Stillinger-Weber (force field) predicts that zinc-blende cadmium telluride (+1% uniaxial strain along [111]) has a mean atomic volume of 34.1 Å³/atom. Measurements on unstrained CdTe (F-43m) find a volume of 34.01 Å³/atom (diffraction).
PET-OMat-S (machine-learned potential) gives Al₃Ga₂NPAs₃ [#8] a mean atomic volume of 20.1 Å³/atom.
GAM gives stannite Cu2HgGeS4 [I-42m] (+1% biaxial strain in the (110) plane) a mean atomic volume of 21.7 Å³/atom. When unstrained Cu2HgGeS4 (I-42m) is measured, the volume is 19.84 Å³/atom (diffraction).
rVV10 predicts that H2Pb2Se2BrCl [Cm] has a mean atomic volume of 25.5 Å³/atom.
PET-OMAD-S (machine-learned potential) gives BeCd₄S₅ [#119] a mean atomic volume of 22.3 Å³/atom.
PET-OMat-S (machine-learned potential) gives Ag₂ZnSiS₄ [#82] (-0.8% uniaxial strain along [110]) a mean atomic volume of 21.2 Å³/atom.
PET-MAD-S 1.6 (machine-learned potential) gives CsSnCl2Br [Cm] a mean atomic volume of 36.5 Å³/atom.
LAK gives CoIn [#221] a mean atomic volume of 16.6 Å³/atom.
DFT-PBEsol predicts that In₄NPAs₂ [#160] has a mean atomic volume of 24.1 Å³/atom.
PET-OMAD-S (machine-learned potential) gives Nb₂CN [#36] a mean atomic volume of 11.0 Å³/atom.
DFT-r2SCAN predicts that K₂TlCl₃ [#71] has a mean atomic volume of 31.9 Å³/atom.
DFT-r2SCAN predicts that Mg7ZnSn4 [P-43m] has a mean atomic volume of 25.2 Å³/atom.
PET-MAD-S 1.6 (machine-learned potential) gives HfV₂C₂ [#166] a mean atomic volume of 11.5 Å³/atom.
PET-OMAD-S+D3(BJ) (machine-learned potential) gives BiAs₃S₆ [#26] a mean atomic volume of 20.3 Å³/atom.
DFT-PBEsol gives Ca₃NAs [#194] a mean atomic volume of 21.4 Å³/atom. In the lab, Ca3NAs (Pnma) shows a volume of 21.54 Å³/atom (diffraction).
optB88-vdW gives InSbSeTe₂ [#12] (+3% uniaxial strain along [010]) a mean atomic volume of 31.3 Å³/atom.